According to GGA-PBE, alpha-elemental tin has a mean atomic volume of 36.5 A^3/atom. In the lab, Sn (Fd-3m) shows a volume of 34.19 Å³/atom (diffraction).
At the GGA-PBEsol level, BaNa<sub>2</sub>NCl (P4/mmm) shows a single-crystal elastic constant C33 of 72.48 GPa and a single-crystal elastic constant C44 of 16.45 GPa.
At the GGA-PBE level, ordered Ta<sub>0.5</sub>Nb<sub>0.5</sub>Te<sub>4</sub> (P422) shows a formation enthalpy of -0.26 eV atom⁻¹.
According to MACE-MPA-0 (machine-learned potential), AuSbO<sub>2</sub> (R-3m) (under an applied pressure of 5 GPa) has a mean atomic volume of 16.6 A^3/atom.
At the MACE-MPA-0 (machine-learned potential) level, a free-standing 2D crystal of YLaGeI<sub>2</sub> (both in-plane lattice constants changed by +0.75%) shows a ΔE vs. the undeformed cell of 0.852 meV/atom and a mean normal membrane stress (tension positive) of 0.535 N/m.
At the r²SCAN+rVV10 level, HT-clinoenstatite magnesium metasilicate ((001) in-plane biaxial strain of +3%) shows a theoretical lowest direct bandgap of 5.463 eV. Measurements on unstrained MgSiO3 (enstatite, Pbca) find a band gap of 8.8 eV (300 K, normal-incidence specular reflectance).
According to PBEsol+U, TiSnPb<sub>2</sub>O<sub>6</sub> (P4mm) has an electron effective mass of 0.41 m0.
At the GGA-PBE level, PbMnO<sub>4</sub> (Cmmm) (at the lattice parameters of MnSnO<sub>4</sub>) shows a largest on-site spin moment of 2.707 μ_B.